First-principles data

## alpha-Sn (Fd-3m)
PBE results
mean atomic volume: 36.7 Å³/atom
experimental value: volume 34.19 Å³/atom (diffraction)

## NbTi3O8 (C2/m)
PET-MAD-S 1.6 (machine-learned potential) results
mean atomic volume: 10.8 Å³/atom

## monoclinic GeSi3 (P21/m), at 3 GPa
Tersoff (force field) results
mean atomic volume: 20.0 Å³/atom

## monoclinic In2AlAs3 (Pm), uniaxially strained by -2.4% along [100]
PBEsol results
mean atomic volume: 26.0 Å³/atom

## tetragonal GeSi2 (I-4m2), -0.5% biaxial strain parallel to (001)
SCAN results
mean atomic volume: 20.7 Å³/atom

## orthorhombic YSc2In2N5 (Imm2), +1% biaxial strain parallel to (001)
r2SCAN results
mean atomic volume: 12.8 Å³/atom

## tetragonal LaSiGeNbO8 (I-4m2)
r2SCAN results
mean atomic volume: 12.2 Å³/atom

## rutile germanium oxide (P42/mnm), uniaxially strained by +1.5% along [001]
LDA results
mean atomic volume: 9.1 Å³/atom
experimental value: unstrained GeO2 (P42/mnm): volume 9.21 Å³/atom (diffraction)

## cubic ZnN2O6 (Pa-3)
PBEsol results
mean atomic volume: 11.7 Å³/atom

## monoclinic Ta2TiVC4 (C2/m), uniaxially strained by -2% along [010]
PBEsol results
mean atomic volume: 10.1 Å³/atom

## rhombohedral GaAlAsSb (R3m), -2% biaxial strain parallel to (0001)
PET-MAD-S 1.6+D3(BJ) (machine-learned potential) results
mean atomic volume: 24.7 Å³/atom

## orthorhombic carbon dioxide (CO2) (Ima2)
MACE-MPA-0+D3(BJ) (machine-learned potential) results
mean atomic volume: 9.5 Å³/atom
experimental value: CO2 (Pa-3): volume 14.82 Å³/atom (150 K, diffraction)

## tetragonal BaZrGa6 (P4/mmm)
PBEsol results
mean atomic volume: 20.2 Å³/atom

## tetragonal Fe3Ni5Zn2 (P4/mmm), +1.5% biaxial strain parallel to (001)
PBE results
mean atomic volume: 11.8 Å³/atom

## GaAl3PAs3 (Cm), +0.8% uniaxial strain along [010]
GFN1-xTB (tight binding) results
mean atomic volume: 22.1 Å³/atom

## cubic LiRuIn2 (Fm-3m)
PET-OMAD-S (machine-learned potential) results
mean atomic volume: 16.6 Å³/atom
experimental value: volume 16.69 Å³/atom (diffraction)

## cubic K2PbCuI6 (Fm-3m)
PBEsol results
mean atomic volume: 39.2 Å³/atom

## monoclinic SnGeO4 (P21/c)
MACE-MPA-0 (machine-learned potential) results
mean atomic volume: 11.1 Å³/atom

## zinc-blende InP (F-43m), -2% uniaxial strain along [110]
GFN1-xTB (tight binding) results
mean atomic volume: 26.5 Å³/atom
experimental value: unstrained InP (F-43m): volume 25.03 Å³/atom (diffraction)

## WMo5 (C2/m), +2% biaxial strain in the (100) plane
MACE-MPA-0 (machine-learned potential) results
mean atomic volume: 16.0 Å³/atom

## V5B2Si (I4/mcm), -2% uniaxial strain along [110]
PBE results
mean atomic volume: 11.1 Å³/atom
experimental value: unstrained V5B2Si (I4/mcm): volume 11.38 Å³/atom (diffraction)

## trigonal Si2CGe (P3m1)
PET-OMat-S (machine-learned potential) results
mean atomic volume: 15.2 Å³/atom

## rhombohedral LiNaTa2O6 (R3)
PBE results
mean atomic volume: 11.6 Å³/atom

## Mg14CuCoO16 (P4/mmm), -1.5% biaxial strain in the (001) plane
PBEsol results
mean atomic volume: 9.1 Å³/atom